How well do first-principles methods describe NaRuO2 (R-3m)?

Volume: calculated: PET-OMat-S+D3(BJ) (machine-learned potential) 10.72 Å³/atom; GGA-PBE 11.11 Å³/atom; r2SCAN+rVV10 10.61 Å³/atom; PET-OMat-S (machine-learned potential) 11.07 Å³/atom | experiment: 10.84 Å³/atom (diffraction)
Lattice constant c: calculated: GGA-PBE 15.98 Å | experiment: 16.493 Å (diffraction)
Lattice constant a: calculated: GGA-PBE 3.101 Å | experiment: 3.018 Å (diffraction)